- monoclinic Cu2Ga2S3Te in C2, monoclinic: DFT-PBEsol formation enthalpy -0.5 eV/atom
- orthorhombic AlLa2Pd2 in Fdd2, orthorhombic: DFT-PBEsol electronic density of states near the Fermi level (within about 0.2 eV) 0.833 states/eV per atom
- rhombohedral CGa2Hf2 in R-3m, rhombohedral: PET-MAD-S 1.6 (machine-learned potential) formation enthalpy -0.7 eV/atom
- tetragonal NTi8 in P42/mnm, tetragonal: DFT-PBEsol mass per unit volume 4.792 g cm⁻³, average nearest-neighbour interatomic distance 2.363 Å, cell parameter a 9.579 Å, cell length c 2.998 Å, average Ti-site bond length (first coordination sphere) 2.685 Å
- tetragonal Fe3La2Sb4Zn in P-4m2, tetragonal: SOGGA formation enthalpy -0.4 eV/atom
- hexagonal PbPtSr in P63/mmc, hexagonal: hybrid DFT (HSE06) electronic density of states near the Fermi level (within about 0.2 eV) 0.349 states/eV per atom
- orthorhombic Ge2Pd2PtSiTi3 in Amm2, orthorhombic, +1% strain applied along the [001] axis: DFT (r2SCAN) volume 15 Å³/atom
- rhombohedral Hg7S6Te in R-3m, rhombohedral: MS-PBEl (remark: doubtful: it includes the strain energy of another functional's geometry) formation enthalpy 0.1 eV/atom
- Ta2NbRu3 in P4/mmm, at 20 GPa: PET-OMAD-S (machine-learned potential) volume 14 Å³/atom
- tetragonal InPt3 in I4/mmm, tetragonal, +0.8% strain applied along the [110] axis: hybrid DFT (HSE06) electronic density of states near the Fermi level (within about 0.2 eV) 0.554 states/eV per atom, mean Fermi speed 5.057 10⁵ m/s, strain energy per atom 0.371 meV atom⁻¹, σ (uniaxial, tension positive) 0.674 GPa
- monoclinic AuMnSe4 in P2/m, monoclinic, 120° spin-spiral state: DFT-PBEsol average nearest-neighbour interatomic distance 2.431 Å
- HfSc3Zn2Al6 in R3m: DFT-PBEsol formation enthalpy -0.5 eV/atom
- triclinic CsGeS5Ta in P-1, triclinic, +3.6% equibiaxial strain in (001): PBE0 computed min. direct gap 2.826 eV
- Sc4RuCo in P4/mmm: mTASK electronic density of states near the Fermi level (within about 0.2 eV) 0.301 states/eV per atom, spin polarization P close to the Fermi level 67.03 %, maximum local spin moment 1.445 μ_B
- CO2-III, P = 6 GPa: PET-MAD-S 1.6+D3(BJ) (machine-learned potential) volume 11 Å³/atom; vs experiment: CO2 (Pa-3) at ambient pressure: volume = 14.82 Å³/atom (150 K, diffraction)
- orthorhombic AuInPd in Imma, orthorhombic: DFT (LDA) (remark: doubtful) electronic density of states near the Fermi level (within about 0.2 eV) 0.247 states/eV per atom
- ScAu6Zn in Cm: hybrid DFT (HSE06) electronic density of states near the Fermi level (within about 0.4 eV) 0.353 states/eV per atom
- monoclinic C2N2SSc8Se3 in C2/m, monoclinic, -4.5% equibiaxial strain in (001): WC electronic density of states near the Fermi level (within about 0.4 eV) 0.262 states/eV per atom
- orthorhombic B2NbZr in Amm2, orthorhombic: OFR2 formation enthalpy -0.8 eV/atom
- tetragonal Au4NiPt5 in P4/mmm, tetragonal: DFT (LDA) computed E_g 0.0 eV
- cubic AlNbNi4 in F-43m, cubic: DFT (r2SCAN) Poisson's ratio from the Hill-averaged bulk and shear moduli 0.317, longitudinal sound velocity v_l (polycrystalline) 6.444 km s⁻¹, v_t (polycrystal) 3.338 km s⁻¹, Debye temperature Θ_D from the average sound velocity 483.5 K
- AlB2-type B2Cr in P6/mmm, hexagonal: rVV10 electronic density of states near the Fermi level (within about 0.4 eV) 0.705 states/eV per atom, maximum local spin moment 1.359 μ_B; vs experiment: ordered moment = 0.5 μB (for Cr, in a cycloidal order, by neutron scattering, on a very thin sample)
- AuAsO2 in C2/m: DFT-PBEsol directional harmonic mean hole mass ⟨1/m_h*⟩⁻¹ 0.514 m_0
- orthorhombic Cl2Ti in Fmm2, orthorhombic, +0.5% equibiaxial strain in (010): DFT (LDA) computed min. direct gap 1.032 eV